Simulation summary

At the DFT-LDA level, C2 Nb1 Sb1 [R3m] (remark: without LO-TO splitting) shows a highest phonon wavenumber at q = 0 (without LO–TO splitting) of 709 1/cm.
At the HSE06@PBE level, Hf1 O8 Sn3 [Pmmm] shows a calculated minimum direct energy gap of 3.388 eV.
According to DFT (PBE), Al1 Ga2 P3 [I$\bar{4}$m2] (P = 4 GPa) has a wavenumber of the lowest-lying optical phonon at the Brillouin zone centre (negative if imaginary) of 94.64 1/cm.
According to r2SCAN meta-GGA, 1:2 ordered perovskite Ba$_{3}$MgNb$_{2}$O$_{9}$ (P = 2.5 GPa) has a calculated electronic band gap of 3.30 eV.
At the DFT (PBEsol) level, ordered Sr$_{0.5}$Ca$_{0.5}$TiO$_{3}$ [Cmcm] (remark: doubtful) shows a m$_{h}$* (harmonic average over directions) of 1.568 m0.
According to r2SCAN meta-GGA, Ir has a density of states within about 0.2 eV of the Fermi energy of 0.838 states/eV per atom and an average v$_{F}$ of 8.433 10⁵ m/s.
At the DFT (PBE) level, ordered InSb$_{0.5}$As$_{0.5}$ [F$\bar{4}$3m] (remark: doubtful: it includes the strain energy of another functional's geometry) shows a relative energy E$_{rel}$ (reference: P$\bar{4}$m2 ordering) of 3.227 meV per atom.
At the PET-OMat-S (machine-learned potential) level, ordered Zr$_{0.5}$Hf$_{0.5}$MoSi$_{2}$ [Pmm2] shows an enthalpy of formation of -0.36 eV/atom.
According to DFT (PBEsol), a 2D sheet of Cd1 O2 Pb1 has an electron band mass of 0.67 m0.
According to DFT (PBEsol), O5 Ti1 W1 [Pmc2$_{1}$] has an enthalpy of formation of -2.47 eV/atom.
According to Stillinger-Weber (force field), ordered HgSe$_{0.5}$Te$_{0.5}$ [P$\bar{4}$m2] (under +1.8% shear between [110] and [001]) has a strain energy E$_{s}$ of 0.625 meV per atom and a shearing stress (τ) of 0.315 GPa.
At the DFT (PBE) level, ordered Mg$_{0.5}$Zn$_{0.5}$O [P3m1] (+2.4% equibiaxial strain in (0001)) shows a lattice constant a of 3.376 Å, a cell length c of 10.14 Å, a crystal density of 4.038 g/cm³, a nearest-neighbor distance averaged over all atoms of 2.014 Å, a minimum first-shell distance around Zn of 2.018 Å and a longest center-to-vertex distance in the Zn coordination polyhedron of 2.034 Å.
According to r2SCAN+rVV10, Ru4GeSi3 [Pm] has a calculated electronic band gap of 0.00 eV.
At the optB86b-vdW level, Cd1 S2 Sn1 [Pm] (with the lattice vectors of SnZnS$_{2}$) shows a calculated electronic band gap of 0.00 eV.
According to DFT (PBEsol), Nb2 O9 Pb3 Zr1 [P4/mmm] (-2% equibiaxial strain in (001)) has a V/N of 13.2 Å^3/atom.
According to DFT (PBEsol), Hf2 Nb1 O8 Ti1 [Cmmm] has a lattice constant a of 6.699 Å, a b of 6.762 Å, a cell length c of 6.218 Å, a crystal density of 7.378 g/cm³, a nearest-neighbor distance averaged over all atoms of 2.013 Å and a minimum first-shell distance around Hf of 2.045 Å.
According to DFT (PBEsol), Al3 Co1 Ni1 [R3m] has a net spin moment of 0.26 μB per atom.
According to PET-OMat-S (machine-learned potential), B2 CoFe [Pm-3m] has a Voigt–Reuss–Hill shear modulus of 78.63 GPa, a Young's modulus E in the Hill approximation of 205.7 GPa, a C11 of 232.4 GPa, a C12 of 151.6 GPa and a C44 of 122.5 GPa.
According to PET-MAD-S 1.6 (machine-learned potential), Al2 As1 O8 P1 [I$\bar{4}$] (+2.4% equibiaxial strain in (001)) has a V/N of 16.4 Å^3/atom.
At the r2SCAN+rVV10 level, ordered ReMoSe$_{0.5}$Te$_{3.5}$ [Pm] shows a crystal density of 8.434 g/cm³, a nearest-neighbor distance averaged over all atoms of 2.679 Å, a lattice constant a of 6.231 Å, a b of 3.446 Å, a cell length c of 14.11 Å and a β (conventional cell) of 93.22 degrees.
At the DFT (PBEsol) level, In1 N3 Sc1 Y1 [Imm2] shows a static relative permittivity of 52.9.
According to PBE+U, Cr1 Ga1 O3 [R3c] has an electron band mass of 1.66 m0.
At the RPBE level, ordered Ge$_{0.3}$Si$_{0.7}$ [R3m] shows a calculated minimum direct energy gap of 1.137 eV.
At the DFT (PBEsol) level, Bi1 Li1 S2 [R$\bar{3}$m] shows a V/N of 20.8 Å^3/atom.
At the r2SCAN meta-GGA level, Cu1 O6 Pb2 Tl2 [I4/mmm] (P = 7.5 GPa) shows a V/N of 14.0 Å^3/atom.
According to DFT (PBE), Al2 B1 Ga2 P5 [R3m] (uniaxial ε_[11$\bar{2}$0] = -4.5%, ε$_{⊥}$ = 0) has a m$_{h}$* (harmonic average over directions) of 0.297 m0, a strain energy E$_{s}$ of 20.31 meV per atom and a tension-positive uniaxial stress of -7.870 GPa.
At the DFT (PBE) level, As3 Ga1 Y2 [Cmcm] (P = 6 GPa) shows a lattice constant a of 4.308 Å, a b of 25.19 Å, a cell length c of 5.666 Å, a crystal density of 5.101 g/cm³, a nearest-neighbor distance averaged over all atoms of 2.584 Å and a mean Y-site bond distance (CN = 5) of 2.776 Å.
At the r2SCAN+D3(BJ)-ATM level, ordered In$_{0.25}$Ga$_{0.75}$Te$_{0.25}$Se$_{0.75}$ [P3m1] shows a V/N of 27.4 Å^3/atom.
At the DFT (PBEsol) level, Nb1 O4 Ru1 [I$\bar{4}$m2] (remark: doubtful) shows a spin polarization ratio near the Fermi energy of -24.12 % and a highest spin magnetic moment among all atomic sites of 0.278 μ_B.
At the HSE06@PBE level, fergusonite LaNbO4 [C2/c] (+3% biaxial strain in the (001) plane) shows a calculated minimum direct energy gap of 6.048 eV. In the lab, unstrained LaNbO4 (monoclinic fergusonite, C2/c) shows a band gap of 4.35 eV (powder, UV-vis diffuse reflectance).
At the SevenNet-l3i5 (machine-learned potential) level, K2Zn6O7 [P42/mnm] (-1.5% biaxial strain in the (100) plane) shows a V/N of 13.5 Å^3/atom. Measurements on unstrained K2Zn6O7 (P42nm) find a volume of 13.20 Å³/atom (diffraction).
At the DFT (PBEsol) level, Be12 Ta1 [I4/mmm] shows a density of states within about 0.4 eV of the Fermi energy of 0.182 states/eV per atom.